CaYCuGa (space group #216) / PBEsol / atomic volume 21.6 A^3/atom
MgZrN2 (space group #166), -1% biaxial strain parallel to (0001) / r²SCAN+rVV10 / atomic volume 11.2 A^3/atom
ferroelectric lithium metaniobate (space group #161), uniaxially strained by +1.2% along [0001] / optPBE-vdW / atomic volume 10.9 A^3/atom [experimental value: unstrained LiNbO3 (R3c): volume 10.63 Å³/atom (293 K, diffraction)]
Pb2Si3 (space group R-3m) / r²SCAN+rVV10 / atomic volume 27.4 A^3/atom
anatase-type tin(IV) oxide (space group #141) / SCAN+rVV10 / atomic volume 13.5 A^3/atom [experimental value: SnO2 (P42/mnm): volume 11.97 Å³/atom (diffraction)]
LaNiCuGa (space group #160), uniaxially strained by +1.5% along [1-100] / PBEsol / atomic volume 18.4 A^3/atom
In4NSb3 (space group #25) / HSE06 / atomic volume 28.9 A^3/atom
Pd2AgSn2 (space group #156) / BLYP / atomic volume 21.7 A^3/atom
HfPtPdCu (space group I-4m2), +1.6% biaxial strain in the (001) plane / r²SCAN+SOC / atomic volume 15.5 A^3/atom
Sr6ZrO8 (space group #225), under an applied pressure of 4 GPa / r2SCAN / atomic volume 16.8 A^3/atom
CdBe2Zn2Se5 (space group R3m) / r2SCAN / atomic volume 21.6 A^3/atom
GaN (gallium mononitride) (space group #136) / LDA / atomic volume 12.1 A^3/atom [experimental value: GaN (P63mc): volume 11.52 Å³/atom (diffraction)]
In3Al2Sb2As3 (space group #160), uniaxially strained by +2% along [1-100] / N12 / atomic volume 28.5 A^3/atom
Ba2BO3Br (space group P-3m1) / HSE06 / atomic volume 21.0 A^3/atom
Ca2MgO3 (space group #71), under an applied pressure of 4.5 GPa / r2SCAN / atomic volume 11.9 A^3/atom
Ta3Rh (space group #223) / optB88-vdW / atomic volume 17.2 A^3/atom
YSbSe4 (space group #2), under an applied pressure of 0.5 GPa / r²SCAN+D3(BJ) / atomic volume 28.5 A^3/atom
NbNiAl2 (space group #59) / PBEsol / atomic volume 14.4 A^3/atom
SrNi2Si2N (space group #69) / HISS / atomic volume 14.1 A^3/atom
Cd2MgS2Te (space group #44) / PBEsol / atomic volume 27.0 A^3/atom
Cd4S3Te (space group Pm) / PET-OMat-S+D3(BJ) (machine-learned potential) / atomic volume 27.4 A^3/atom
stannite-type Ag2ZnGeS4 / LDA / atomic volume 20.2 A^3/atom
Sc6NiPd2Zn3 (space group #65) / r2SCAN / atomic volume 17.8 A^3/atom
RbLiH2I4 (space group #23) / HISS / atomic volume 34.8 A^3/atom